DFT results

We ran DFT (PBE) on LaMn4Cu (space group Amm2) and found that its formation energy is 0.3 eV/atom.
In the lab, Pr2Cu9Mn3As7 (P-6) shows a volume of 16.13 Å³/atom (173 K, diffraction). We ran DFT (PBE) on Pr2Cu9Mn3As7 (space group Pm) and found that its volume is 16 Å³/atom.